At the PBEsol level, Fe5Sn [P-3m1, trigonal] shows a volume of 12.4 Å³/atom.
At the r2SCAN level, Ca4ZnCdAs4 [Cm] shows a mean electronic relative permittivity of 9.190 and a long-wavelength refractive index (mean over directions) of 3.031.
At the SevenNet-l3i5 (machine-learned potential) level, gray antimony (Sb) ((11-20)-plane biaxial strain: +1%) shows an energy relative to the unstrained cell of 1.202 meV/atom and a mean in-plane stress, positive in tension of 0.593 GPa.
According to PBEsol, Ti4MoWAl6 [C2/m] has a volume of 15.4 Å³/atom.
At the BEEF-vdW level, CaNi3ZnAl [P2/m, monoclinic] shows a formation energy of -0.36 eV/atom.
At the SCAN level, zinc blende HgSe ((111)-plane biaxial strain: -2%) shows an energy relative to the unstrained cell of 6.123 meV/atom and a mean in-plane stress, positive in tension of -1.669 GPa.
Measurements on AgIn2 (I4/mcm) find a volume of 22.17 Å³/atom (diffraction). According to LDA, φ-AgIn2 [I4/mcm] has a volume of 21.1 Å³/atom.
According to LAK, Mo2PtCu [Pmm2, orthorhombic] has a computed band gap of 0.00 eV.
At the PBEsol level, ordered W0.75Mo0.25 [Pmm2, orthorhombic] shows a computed band gap of 0.00 eV.
According to PBEsol, Ta8MnMo [P-1, triclinic] has a volume of 16.7 Å³/atom.
At the PET-MAD-S 1.6 (machine-learned potential) level, ordered Mg0.2Cd0.2Zn0.6O [Imm2, orthorhombic] shows a volume of 12.6 Å³/atom.
According to HSE12s, LiScAuAl [F-43m, cubic] has a volume of 16.4 Å³/atom.
At the PBEsol level, Ga3AlP3As [Amm2] shows a lowest optical phonon at the zone centre (negative if imaginary) of 71.09 cm⁻¹, a mean lattice thermal conductivity at 300 K of 40.36 W/(m K) and a mean lattice thermal conductivity at 300 K with a single isotope of each element of 41.58 W/(m K).
According to LDA, MnGa2Sn6 [P-62m, hexagonal] (remark: not the ground state; doubtful) has a spin polarisation near the Fermi level of -21.98 %.
At the PET-OMat-S (machine-learned potential) level, YPt3P [P4mm, tetragonal] (remark: without LO-TO splitting) shows a highest zone-center phonon of 437 cm-1.
At the rVV10 level, HfSn2S5Se [Cm, monoclinic] (under uniaxial strain of -1.5% in the [001] direction) shows a volume of 24.0 Å³/atom.
At the HSE06 level, Ca2PtInN [P4/mmm, tetragonal] shows a volume of 19.7 Å³/atom.
According to EV93, ordered Bi2S0.5Se1.5Te [R3m, rhombohedral] has an electron effective mass of 0.19 m_e.
According to PBEsol, La2Ag2SiGa [P3m1, trigonal] has a bulk modulus of 74 GPa.
At the PBEsol level, NbTa2C2 [R-3m, rhombohedral] (at the lattice parameters of NbV2C2) shows a resistivity from phonons at 300 K (in the basal plane) of 13.37 μΩ cm, a resistivity from phonons at 300 K (along c) of 7.224 μΩ cm, an electron-phonon coupling constant λ of 0.349 and an electrons' mean free path at 300 K of 12.53 nm.
At the r2SCAN level, MgLaIrGe2 [I-4m2] shows a resistivity at 300 K of 32.7 μΩ cm.
At the HSE06 level, L10 NbIr shows a density of states within about 0.2 eV of the Fermi level of 0.676 states/eV per atom and a mean Fermi velocity of 7.222 10⁵ m/s.
According to r2SCAN, La2Fe2Al2C [C2/m] (-0.8% biaxial strain in the (001) plane) has a density of states within about 0.2 eV of the Fermi level of 0.606 states/eV per atom, an energy relative to the unstrained cell of 1.080 meV/atom and a mean in-plane stress, positive in tension of -1.193 GPa.
At the r2SCAN level, ordered Sr0.5Ca0.5Mg2AlSn [Amm2, orthorhombic] shows a lowest optical phonon at the zone centre (negative if imaginary) of 72.86 cm⁻¹.